DFT results

We ran PBEsol on gadolinium copper indium oxide (GdCuInO4) (I4mm) (at 2 GPa) and found that its maximum local spin moment is 6.771 Bohr magnetons.
We ran PET-OMat-S (machine-learned potential) on VNiZn (Imm2) and found that its formation energy is -0.06 eV atom⁻¹.
When rock-salt HfN (Fm-3m) is calculated with RPBE, the average volume per atom is 12.0 Å^3/atom. When it is measured, the volume is 11.53 Å³/atom (diffraction).
We ran PBEsol on yttrium scandium aluminum oxide (Y2ScAlO6) (Fm-3m) and found that its average electron effective mass is 0.49 m_e.
When strontium lead titanium oxide (SrPbTi2O6) (Pmm2) is calculated with PBEsol, the lattice constant a is 3.892 Å, the length of lattice vector b is 7.797 Å, the lattice constant c is 3.995 Å, the theoretical density is 6.663 g/cm³, the mean NN distance is 2.028 Å and the distance from lead to the closest atom in its first coordination shell is 2.522 Å.
We ran HSEsol on ScGaAl2O6 (R3) and found that its calculated VBM–CBM gap is 5.88 eV.
When gallium aluminum arsenide (Ga2AlAs3) (Imm2) (+4.5% biaxial strain in the (001) plane, other dimensions held) is calculated with PET-OMat-S (machine-learned potential), the E_strained − E_unstrained is 38.40 meV atom⁻¹ and the average in-plane stress (tensile positive) is 5.216 GPa.
We ran r2SCAN on scandium iron platinum phosphide (ScFe3Pt3P4) (Amm2) (no spin) and found that its D(E) averaged from about 0.4 eV below to about 0.4 eV above E_F is 0.540 states/eV per atom.
When intermetallic CaHfPd7Hg3 (Pm) is calculated with PBEsol, the theoretical density is 11.79 g/cm³, the mean NN distance is 2.673 Å, the lattice constant a is 5.290 Å, the length of lattice vector b is 4.403 Å, the lattice constant c is 9.520 Å and the conventional-cell β is 96.06 °.
We ran PET-OMat-S (machine-learned potential) on Ba1 Cl1 F1 (F-43m) and found that its average volume per atom is 28.1 Å^3/atom. Experiment gives Ba1 Cl1 F1 (P4/nmm) a volume of 23.25 Å³/atom (diffraction).
We ran PBEsol on potassium molybdenum sulfide (KMoS2) (P-1) (-1% uniaxial strain along [100]) and found that its first-shell S bond distance (max.) is 2.604 Å and its mean transverse strain ε_trans is 0.234 %.
When a sheet of ZrSSe is calculated with r2SCAN, the electron affinity (EA) is 5.27 eV.
We ran GFN1-xTB (tight binding) on 8H-SiC (-1% uniaxial strain along [1-100]) and found that its average volume per atom is 11.2 Å^3/atom. In experiments on unstrained SiC (8-layer polytype, P63mc), the volume is 10.34 Å³/atom (diffraction).
We ran PBE on C1 N3 Ti4 (P4/mmm) (-2% uniaxial strain along [001]) and found that its average volume per atom is 9.6 Å^3/atom.
When zirconium nitride (ZrN) (I4/mmm) (at 10 GPa) is calculated with PET-OMat-S (machine-learned potential), the average volume per atom is 11.7 Å^3/atom. When ZrN (Fm-3m) at ambient pressure is measured, the volume is 11.99 Å³/atom (diffraction).
We ran PBEsol on CuRh2Se4 (Fd-3m) (-1% biaxial strain in the (110) plane) and found that its average volume per atom is 19.0 Å^3/atom.